Computed values

- BN [Fmm2, No. 42]: DD-PBE0 computed direct band gap 6.760 eV; vs experimental value: BN (hexagonal (layered), P63/mmc): smallest direct gap 6.42 eV (film, 300 K, photocurrent excitation spectroscopy)
- Al₃InAsSb₃ [Amm2, No. 38]: HISS+SOC computed direct band gap 1.082 eV
- TiCdCu₂S₂Te₂ [Fmm2, No. 42], at 2 GPa: hybrid DFT (HSE06) computed direct band gap 1.125 eV
- LaPO₄ [I4₁/a, No. 88]: vdW-DF-cx computed direct band gap 4.629 eV; vs experimental value: LaPO4 (P21/c): band gap 8.7 eV